First-principles data

FeIr2Sn3 in Cmmm; MACE-MPA-0 (machine-learned potential) (remark: without LO-TO splitting); highest optical phonon frequency at Γ 228 1/cm
ErVO3 in Pm-3m; PET-OMat-S (machine-learned potential) (remark: without LO-TO splitting); highest optical phonon frequency at Γ 756 1/cm
In4P3As in Pmm2; PET-MAD-S 1.6 (machine-learned potential) (remark: without LO-TO splitting); highest optical phonon frequency at Γ 326 1/cm
La2ScGaO6 in P4/mmm; MACE-MPA-0 (machine-learned potential) (remark: without LO-TO splitting); highest optical phonon frequency at Γ 711 1/cm
CoFeNi6 in Fm-3m; MEAM (force field) (remark: without LO-TO splitting); highest optical phonon frequency at Γ 305 1/cm
GaB3N2P2 in Imm2; PBE+D3(BJ) (remark: without LO-TO splitting); highest optical phonon frequency at Γ 1208 1/cm
KAlF4 in I-4m2; LDA (remark: without LO-TO splitting); highest optical phonon frequency at Γ 772 1/cm
Zn4P2S in P4/mmm; PBE+D3 (remark: without LO-TO splitting); highest optical phonon frequency at Γ 314 1/cm
V2O5 in Cmmm; MACE-MPA-0 (machine-learned potential) (remark: without LO-TO splitting); highest optical phonon frequency at Γ 623 1/cm [expt.: V2O5 (layered V2O5 (PDF 41-1426), Pmmn): highest zone-centre phonon 996 cm⁻¹ (powder, operando Raman spectroscopy)]
SnSiO4 in Cmmm, on the lattice of GeSiO4; PBE (remark: without LO-TO splitting); highest optical phonon frequency at Γ 987 1/cm
γ-CuBr in F-43m; PBEsol (remark: without LO-TO splitting); highest optical phonon frequency at Γ 145 1/cm [expt.: highest zone-centre phonon 138 cm⁻¹ (single crystal, 80 K, Raman)]
AgNaF2 in R-3m; PBEsol (remark: without LO-TO splitting); highest optical phonon frequency at Γ 318 1/cm
In3AsSb2 in Imm2, +1.5% [100] uniaxial strain; PBE (remark: without LO-TO splitting); highest optical phonon frequency at Γ 193 1/cm
KPb2PCl2 in P-6m2, at a pressure of 4 GPa; PBE+D3(BJ) (remark: without LO-TO splitting); highest optical phonon frequency at Γ 265 1/cm
Al2PAs in P-4m2, +2.4% biaxial strain in the (001) plane; PBE (remark: without LO-TO splitting); highest optical phonon frequency at Γ 390 1/cm
IrAl3 in Pm-3m; PET-MAD-S 1.6 (machine-learned potential) (remark: without LO-TO splitting); highest optical phonon frequency at Γ 372 1/cm